Within r²SCAN+SOC, Pb substituting for Al in MoSi2-type AlAu2 (1/9 substitution) (remark: doubtful: it includes the strain energy of another functional's geometry) is found to have a substitutional energy of 2.45 eV.
Within DFT-PBEsol, hexagonal nickel cobalt germanide NiCo2Ge2 (P-6m2) (remark: not the ground state) is found to have a bulk modulus B0 of 181 GPa.
Within MS1, Rh substituting for Sn in orthorhombic strontium tin oxide (Imma) (Rh doping level: 12.5%) is found to have a cell spin magnetic moment of 1 Bohr magnetons and a maximum spin magnetic moment on a single atom of 0.665 Bohr magnetons.
The (11-20) face of rhombohedral calcium copper silicide CaCu2Si (R-3m) (slab thickness = 8.1 Å) was studied in DFT-PBEsol, where its electron work function equals 3.97 eV.
O substituting for N in hexagonal zirconium aluminum nitride Zr3AlN2 (P63/mmc) (1/12 substitution) was studied in DFT-HSE06, where its mean density of states in a window of roughly ±0.4 eV centred on EF equals 0.291 states/eV per atom.
Within DD-RSH-CAM, orthorhombic copper(I) chromite (Cmcm) is found to have a calculated widest gap in the density of states around EF of 3.928 eV, a calculated highest occupied to lowest unoccupied eigenvalue gap of 3.928 eV and a maximum spin magnetic moment on a single atom of 2.644 Bohr magnetons. As measured, CuCrO2 (R-3m) has an ordered moment of 2.8 μB (single crystal, for Cr, 5 K, neutron diffraction). As measured, CuCrO2 (R-3m) has a band gap of 3.2 eV.
A (0001) film of HfTa2Nb2 (about 10 Å thick (on the ordered crystal's own axes), with V for the outermost Ta) was studied in DFT-PBEsol, where its electron work function equals 4.16 eV.
The (100) face of tetragonal TaRhNiZn intermetallic (I-4m2) (slab thickness = 5.8 Å) was studied in WC, where its electron work function equals 4.16 eV.